Computed values

SnMo3S8 in Imm2 by GFN1-xTB (tight binding) (remark: doubtful: it relaxed to a cell whose proportions differ from the given one's by over 8%) → density of states within about 0.4 eV of the Fermi level 0.179 states/eV per atom
InGa2As2Sb in Imm2, -2% biaxial strain in the (001) plane by PET-OMat-S (machine-learned potential) → volume 27 Å³ per atom
CuPt-ordered In2PAs, -1% biaxial strain in the (0001) plane by GGA-PBE (remark: doubtful: the gap is so narrow that the bands may be crossed or inverted) → computed smallest direct gap 0.129 eV
zinc-blende GaN by PBEsol+D3(BJ) (remark: without LO-TO splitting) → top optical phonon 555 cm⁻¹ [experimental value: highest zone-centre phonon = 552 cm⁻¹]
TaMoS2Se2 in P3m1 by PBE+D3(BJ) → energy of formation -0.9 eV per atom
AgCu3Ni2Sn2 in Amm2, at 16 GPa by GGA-PBE → volume 13 Å³ per atom
HfZrN2 in P-6m2, -2% biaxial strain in the (0001) plane by GGA-PBE → computed band gap 0.0 eV
TlGaPAs in Pmm2 by r²SCAN+D3(BJ) → lowest optical phonon at the zone centre (negative if imaginary) 51.10 cm⁻¹
fluorite-type PtAl2 in Fm-3m, +1% biaxial strain in the (001) plane by MACE-MPA-0 (machine-learned potential) → energy relative to the unstrained cell 1.326 meV/atom, mean in-plane stress, positive in tension 1.246 GPa
MoCo in R-3m, +1.5% biaxial strain in the (0001) plane by GGA-PBEsol → density of states within about 0.4 eV of the Fermi level 1.190 states/eV per atom, largest spin moment on one atom 0.938 μB
Ba2ZrTiO6 in P4/mmm, +3% biaxial strain in the (100) plane by LDA → computed smallest direct gap 1.907 eV
Cr4MoN5 in R-3m by MACE-MPA-0 (machine-learned potential) → energy of formation -0.4 eV per atom
Ru11Ni in Pmm2 by SevenNet-l3i5 (machine-learned potential) → bulk modulus 296 GPa
alpha-SnO, +3.6% biaxial strain in the (001) plane by AM05+SOC → computed smallest direct gap 1.826 eV [experimental value: unstrained SnO (P4/nmm): smallest direct gap = 2.27 eV]
wolframite-type InVO4 by GGA-PBEsol → energy of formation -2.1 eV per atom
In2GaAlO6 in P-6m2, +1% biaxial strain in the (0001) plane by GGA-PBE → lattice constant a 3.360 Å, lattice constant c 12.00 Å, density 5.976 g/cm³, mean distance to the nearest neighbour 1.986 Å, shortest distance from Ga to its first shell of neighbours 1.940 Å, longest distance from Ga to its first shell of neighbours 1.989 Å